Task: estimate the GGA-PBEsol result for cubic ZnAu3 in Pm-3m.
Answer: mass per unit volume 16.76 g/cm³, average nearest-neighbor distance 2.843 Å, a-axis length 4.021 Å and avg. NN distance at the Zn site (12 neighbors) 2.843 Å

Q: What does GGA-PBE give for orthorhombic TiPbO3 in Amm2?
A: The calculated smallest direct gap is 2.652 eV.

Q: What does PET-OMat-S (machine-learned potential) give for MnFeTe2 in P-3m1?
A: The formation energy per atom is -0.03 eV/atom.

Q: What does GGA-PBE give for trigonal TaSSe in P-3m1 (P-3m1 order with 25% unlike pairs) (remark: doubtful: it includes the strain energy of another functional's geometry)?
A: The ΔE relative to the P63mc configuration is -0.007 meV/atom.

Q: What does r²SCAN give for orthorhombic perovskite TiBaO3?
A: The average volume per atom is 13.1 Å³ per atom.
Experimentally, it has a volume of 12.87 Å³/atom (diffraction).

Q: What does r²SCAN+rVV10 give for a freestanding sheet of SnMo3Te8 (+2.4% biaxial strain in its plane)?
A: The near-Fermi-level density of states (DOS, window half-width ≈ 0.2 eV) is 0.451 states/eV per atom.

Q: What does GGA-PBE give for half-Heusler PtTiGe (+0.5% biaxial strain in the (111) plane)?
A: The lowest zone-center optical phonon frequency (negative if imaginary) is 188.9 cm⁻¹.

Task: estimate the MACE-MPA-0+D3(BJ) (machine-learned potential) result for orthorhombic SnSrO3 in Imma.
Answer: average volume per atom 13.5 Å³ per atom
As measured, SnSrO3 (Pnma) has a volume of 13.13 Å³/atom (diffraction).

Task: estimate the PET-MAD-S 1.6 (machine-learned potential) result for monoclinic Mo2WN3 in Cm.
Answer: θD^el 589.5 K

Q: What does LDA give for trigonal WS2 in P-3m1?
A: The average volume per atom is 16.8 Å³ per atom.
Measurements on WS2 (R3m) find a volume of 17.74 Å³/atom (diffraction).

Task: estimate the SevenNet-0 (machine-learned potential) result for orthorhombic Al3TaTi2 in Pmmm.
Answer: average volume per atom 16.4 Å³ per atom

Q: What does GLLB-SC give for trigonal Ga3P2As in P3m1 (+1.5% shear strain between [11-20] and [0001]) (remark: doubtful)?
A: The me* is 0.20 m₀.

Task: estimate the WC result for rhombohedral NbBSi2 in R3m.
Answer: near-Fermi-level density of states (DOS, window half-width ≈ 0.2 eV) 0.405 states/eV per atom and average band velocity magnitude at EF 5.395 10⁵ m/s

Task: estimate the RPBE result for orthorhombic CuPF4 in Cmmm (at 12 GPa).
Answer: net spin moment 0.02 μB/atom

Q: What does LDA give for trigonal Mo3TiN4 in P-3m1?
A: The a-axis length is 2.811 Å, the lattice constant c is 11.10 Å, the mass per unit volume is 8.568 g/cm³, the average nearest-neighbor distance is 2.123 Å, the smallest first-neighbour distance of titanium is 2.143 Å and the longest center-to-vertex distance in the Ti coordination polyhedron is 2.143 Å.

Q: What does PET-OMat-S (machine-learned potential) give for trigonal ordered W0.5Mo0.5S1.5Se0.5 in P3m1 (remark: doubtful: it includes the strain energy of another functional's geometry)?
A: The formation energy per atom is -0.76 eV/atom.

Q: What does MACE-MPA-0+D3(BJ) (machine-learned potential) give for W4S5Se3 in Pm (Pm order with 45% unlike pairs)?
A: The average volume per atom is 18.9 Å³ per atom.

Task: estimate the GGA-PBE result for Ba4SrSn5O15 in P4/mmm.
Answer: calculated E_gap 0.61 eV

Q: What does SevenNet-l3i5 (machine-learned potential) give for rhombohedral K in R-3m?
A: The average volume per atom is 75.0 Å³ per atom.
When K (Im-3m) is measured, the volume is 75.62 Å³/atom (diffraction).

Q: What does PBE+U give for rhombohedral Ti2MnMgO6 in R3?
A: The maximum site-projected spin moment is 4.540 μ_B.

Task: estimate the SevenNet-0 (machine-learned potential) result for tetragonal PtCoMn in I4mm (+1.5% biaxial strain in the (100) plane).
Answer: average volume per atom 13.2 Å³ per atom

Task: estimate the GGA-PBEsol result for monoclinic AlAuRu3B7 in Pm.
Answer: a-axis length 4.030 Å, cell parameter along the b axis 2.914 Å, lattice constant c 10.34 Å, mass per unit volume 8.264 g/cm³, average nearest-neighbor distance 1.989 Å and β (conventional cell) 93.87 °

Task: estimate the GGA-PBEsol result for rock-salt ScS in Fm-3m (+1.5% biaxial strain in the (111) plane).
Answer: average volume per atom 17.3 Å³ per atom
Experimentally, unstrained ScS (Fm-3m) has a volume of 17.23 Å³/atom (diffraction).

Task: estimate the LAK result for fcc Co.
Answer: bulk elastic modulus 184 GPa
In the lab, it shows a bulk modulus of 182 GPa (300 K).

Q: What does PET-OMat-S (machine-learned potential) give for IrPt in Pm-3m?
A: The average volume per atom is 15.4 Å³ per atom.

Q: What does revPBE give for rhombohedral ordered InP0.4As0.4Sb0.2 in R3m (remark: doubtful: it includes the strain energy of another functional's geometry)?
A: The formation energy per atom is -0.16 eV/atom.

Q: What does PBE+D2 give for trigonal ordered Ge0.2Si0.8C in P3m1?
A: The calculated E_gap is 1.49 eV.

Q: What does GGA-PBE give for trigonal ordered Sn0.25Si1.25Ge0.5C in P3m1 (-1.5% uniaxial strain along [1-100])?
A: The average volume per atom is 14.4 Å³ per atom.

Task: estimate the PBE+D3(BJ) result for corundum-type In2O3 (at 2 GPa).
Answer: calculated E_gap 1.28 eV
In experiments on In2O3 (corundum type, R-3c) at ambient pressure, the band gap is 3.0 eV (approximate).

Q: What does GGA-PBEsol give for orthorhombic ordered Ga0.25Sc0.75N in Imma (remark: doubtful: it includes the strain energy of another functional's geometry)?
A: The formation energy per atom is -1.57 eV/atom.

Q: What does vdW-DF-cx give for trigonal ZrSi3C2Ge2 in P3m1?
A: The average volume per atom is 15.3 Å³ per atom.

Task: estimate the GGA-PBE result for monoclinic ordered NiGe0.5Si0.5 in P2_1/m.
Answer: formation energy per atom -0.40 eV/atom